Simulation summary

1. O3-LCO: r2SCAN+D3, Reuss's bound, as under hydrostatic pressure bulk modulus B0 164 GPa; vs measured: bulk modulus 141 GPa (layered rhombohedral (O3), powder, 300 K, high-pressure synchrotron XRD)
2. paraelectric CDP: PBE+D3 bulk modulus B0 23 GPa
3. Be2SiO4 in R-3: PBEsol, Reuss's bound at 300 K, on the crystal relaxed again in that bulk modulus B0 175 GPa; vs measured: bulk modulus 201 GPa (high-pressure X-ray diffraction)
4. monoclinic lanthanum orthophosphate: r2SCAN, Reuss's bound at 300 K bulk modulus B0 107 GPa; vs measured: bulk modulus 99 GPa (monazite)
5. TmPO4 in I41/amd: PBE0, Reuss's bound, as under hydrostatic pressure bulk modulus B0 151 GPa; vs measured: bulk modulus 144 GPa (zircon, 300 K, high-pressure XRD)
6. EuB6 (europium hexaboride) in Pm-3m: HSE06+D3 bulk modulus B0 162 GPa; vs measured: bulk modulus 141 GPa
7. calcite calcium carbonate: r2SCAN, Reuss's bound, as under hydrostatic pressure bulk modulus B0 79 GPa; vs measured: bulk modulus 73.3 GPa (calcite, single crystal, 298 K, adiabatic)
8. CoS2 (cobalt disulfide) in Pa-3: r²SCAN bulk modulus B0 116 GPa; vs measured: bulk modulus 94 GPa (X-ray diffraction in a diamond anvil cell)
9. Ti3GeC2 MAX phase: PBEsol, Reuss's bound at 300 K, on the crystal relaxed again in that bulk modulus B0 182 GPa; vs measured: bulk modulus 169 GPa (sound velocities)
10. antifluorite magnesium stannide: GGA-PBE bulk modulus B0 41 GPa; vs measured: bulk modulus 41.66 GPa (298 K, adiabatic)
11. W in Im-3m: r2SCAN, Reuss's bound at 300 K bulk modulus B0 315 GPa; vs measured: bulk modulus 311 GPa (bcc, single crystal, 300 K, adiabatic)
12. γ-tin(IV) nitride, on the r2SCAN structure: RPA bulk modulus B0 196 GPa; vs measured: bulk modulus 158 GPa (powder, high-pressure X-ray diffraction in argon)
13. antifluorite magnesium plumbide: r2SCAN+rVV10 bulk modulus B0 43 GPa; vs measured: bulk modulus 38.6 GPa (Voigt average from measured stiffnesses)
14. spinel tricobalt tetroxide: rVV10 bulk modulus B0 204 GPa; vs measured: bulk modulus 190.5 GPa (polycrystal, 295 K, resonant ultrasound spectroscopy)
15. β′-MgAg: RPBE bulk modulus B0 57 GPa; vs measured: bulk modulus 66.2 GPa (single crystal, 250 K, adiabatic)
16. intermetallic CaZn2 in Imma: vdW-DF2, Reuss's bound, as under hydrostatic pressure bulk modulus B0 33 GPa